Calculated properties

| formula | symmetry | system | theory | remark | calculated band gap [eV] | measured |
|---|---|---|---|---|---|---|
| RbVBr6 | C2/m | constrained to the CsVBr6 lattice | GGA-PBEsol | - | 0.18 | - |
| Rb2NbF4 | I4/mmm | - | HSE | doubtful: it relaxed to a cell whose proportions differ from the given one's by over 8% | 0.00 | - |
| ZrTiNi2Ge4 | P4mm | at 5 GPa | HISS | - | 0.00 | - |
| scheelite lutetium orthovanadate | - | shear strain of +3% between the [100] and [001] directions | HSE | - | 4.17 | unstrained LuVO4 (I41/amd): band gap = 3.76 eV (optical absorption) |
| W6GeSi2 | P-62m | - | HSE | - | 0.00 | - |
| BaScLiSSe2 | Cmcm | +2% biaxial strain in the (100) plane | evGW0@r2SCAN | - | 2.94 | - |
| Mg3BN3 | P63/mmc | - | r2SCAN+rVV10 | - | 1.77 | - |
| AgPS | Pnma | +2.4% biaxial strain parallel to (001) | GGA-PBEsol | - | 0.00 | - |
| Lu3YO6 | P3m1 | - | WC | - | 3.89 | - |
| Ag2HgSiSe2Te2 | Fmm2 | - | HISS | - | 0.94 | - |
| Sc3InS | Pm-3m | - | HSE | - | 0.00 | - |
| TiSTe | P3m1 | - | GGA-PBEsol | - | 0.00 | - |
| BaAsBS4 | C2/m | - | DD-RSH-CAM+SOC | - | 3.81 | - |
| Pt2InSn | P4/mmm | - | HSE | - | 0.00 | - |
| ordered Cs0.5K0.5MgSb0.25As0.75 | I4mm | - | ωB97X | - | 5.23 | - |
| Ba2TlVO6 | I4/m | on the lattice of Ba2TlNbO6 | HSE | doubtful | 2.06 | - |
| MgCdZn2TeS3 | Cm | - | HSE | - | 2.11 | - |
| InCdAs2 | P2/m | - | HSE | - | 0.00 | - |
| Sc4GaAs5 | Imm2 | constrained to the In4GaAs5 lattice | HISS+SOC | - | 2.18 | - |
| Al5C3N | P6_3mc | (10-10) in-plane biaxial strain of +3%, no out-of-plane cell relaxation | HSE12s | - | 1.42 | unstrained Al5C3N (alloy, P63/mmc): band gap = 2.2 eV |
| molybdenum ditelluride | P-6m2 | - | GLLB-SC | - | 1.50 | MoTe2 (2H, P63/mmc): band gap = 1.0 eV |
| CsRb2InBr3Cl | Pm | (001) in-plane biaxial strain of +1.6%, no out-of-plane cell relaxation | sX-LDA | - | 3.62 | - |
| CaPtAs | P-6m2 | - | WC | - | 0.00 | CaPtAs (I41md): band gap = 0 eV (a metal, no gap) |
| Al4SiC4 | P6_3mc | - | TASK | - | 1.78 | band gap = 2.5 eV (hexagonal wurtzite-type Al4SiC4, phase modulated spectroscopic ellipsometry) |